CuMgPdSn (F-43m) by PBEsol -> bulk modulus B 111 GPa
YP (Fm-3m) by PBEsol -> bulk modulus B 91 GPa
Ta₂RuCu (I4/mmm) by PET-OMAD-S (machine-learned potential) -> bulk modulus B 216 GPa
BaCd2As2 (C2/m) by PBEsol -> bulk modulus B 52 GPa
TiSiC2 (P3m1), +0.75% uniaxial strain along [11-20] by PBEsol -> bulk modulus B 176 GPa
InB₃N₄ (P-43m) by PBEsol -> bulk modulus B 278 GPa
Pd2CuAu (P3m1) by PBEsol -> bulk modulus B 187 GPa
TaP (I41md), at 4 GPa by PBEsol -> bulk modulus B 236 GPa [experimental value: TaP (I41md) at ambient pressure: bulk modulus = 225 GPa (synchrotron XRD in a diamond anvil cell)]
In₂BPAs₂ (I-4m2) by PBEsol -> bulk modulus B 75 GPa
3C-silicon carbide, (110) plane strained biaxially by +3% by PBEsol -> bulk modulus B 180 GPa [experimental value: unstrained SiC (cubic, F-43m): bulk modulus = 210 GPa (polycrystal, 293 K)]
zinc-blende mercuric selenide (F-43m) by PBEsol -> bulk modulus B 52 GPa [experimental value: bulk modulus = 51.7 GPa (zincblende)]
chalcopyrite copper indium telluride by PBEsol -> bulk modulus B 51 GPa [experimental value: bulk modulus = 36 GPa]
ordered Ta₀.₅Nb₀.₅Ir₃ (Fm-3m) by PBEsol -> bulk modulus B 354 GPa
bct Sn (I4/mmm) by PBE -> bulk modulus B 46 GPa [experimental value: bulk modulus = 56.65 GPa (body-centered tetragonal, high-pressure phase, extrapolated to zero pressure, diamond anvil XRD)]
Heusler YAu2In (Fm-3m) by PBEsol -> bulk modulus B 106 GPa
ordered CdS₀.₅Te₀.₅ (P-4m2) by PBEsol -> bulk modulus B 50 GPa